Calculated properties

r2SCAN predicts that intermetallic AgAuCu$_2$Al$_8$ (space group #21) has a volume of 15.9 Å³ per atom. PBE predicts that alpha-quartz GeO$_2$ has a volume of 14.2 Å³ per atom. Measurements on it find a volume of 13.53 Å³/atom (diffraction). PBEsol gives Ga$_2$PAs (space group #156) a volume of 21.3 Å³ per atom. GFN1-xTB (tight binding) gives B$_8$N$_4$AsP$_3$ (space group #160) a volume of 9.2 Å³ per atom. PBE predicts that Al$_3$Ga$_2$As$_2$SbP$_2$ (space group #8) has a volume of 23.6 Å³ per atom. MACE-MPA-0+D3(BJ) (machine-learned potential) predicts that aluminum indium oxide (Al$_5$In$_3$O$_{12}$) (space group #1) has a volume of 9.6 Å³ per atom. r2SCAN+rVV10 predicts that CoNi2Si6 (space group Immm) has a volume of 12.6 Å³ per atom. PBE predicts that KNO3 (space group R3m) has a volume of 16.6 Å³ per atom. In experiments on KNO3 (R3m), the volume is 15.53 Å³/atom (298 K, diffraction). SevenNet-0 (machine-learned potential) gives Al$_2$Li$_2$Si$_3$GeO$_{12}$ (space group #1) a volume of 10.3 Å³ per atom. PBE+D3(BJ) predicts that ZrSe2 (space group P63/mmc) has a volume of 24.4 Å³ per atom. PBEsol predicts that lanthanum cobalt silicide (LaCoSi) (space group #129) has a volume of 19.1 Å³ per atom. PET-MAD-S 1.6 (machine-learned potential) gives In$_2$PAs (space group #156) a volume of 27.0 Å³ per atom. SevenNet-l3i5 (machine-learned potential) gives beryllium lanthanum yttrium oxide (Be$_2$LaYO$_5$) (space group #9) a volume of 11.1 Å³ per atom. PBEsol predicts that Na$_4$O$_{12}$I$_3$Br (space group #146) has a volume of 15.4 Å³ per atom. PBEsol predicts that intermetallic Fe$_4$Co (space group #139) has a volume of 11.1 Å³ per atom. PBEsol predicts that yttrium niobium oxide (YNbO$_4$) (space group #4) has a volume of 11.7 Å³ per atom. Experiment gives YNbO4 (C2/c) a volume of 12.22 Å³/atom (diffraction). PBE gives Ga$_4$PN$_3$ (space group #215) a volume of 13.8 Å³ per atom. PET-MAD-S 1.6 (machine-learned potential) gives zinc telluride (ZnTe) (space group #216) a volume of 28.5 Å³ per atom. In experiments on it, the volume is 28.22 Å³/atom (diffraction). PBE+D3(BJ) gives HfTe2 (space group P-3m1) a volume of 28.6 Å³ per atom. PBEsol gives SiGeC2O8 (space group P1) a volume of 12.3 Å³ per atom. PET-OMat-S (machine-learned potential) gives PdNiCo$_{10}$Fe$_2$Mn$_2$ (space group #139) a volume of 11.4 Å³ per atom. PET-OMat-S (machine-learned potential) predicts that titanium iridium silicide (TiIrSi$_2$) (space group #11) has a volume of 14.4 Å³ per atom. PBEsol gives Ni$_8$Hf$_2$As$_3$P (space group #38) a volume of 12.6 Å³ per atom. MACE-MPA-0 (machine-learned potential) gives titanium niobium carbide (TiNbC$_2$) (space group #166) a volume of 10.8 Å³ per atom.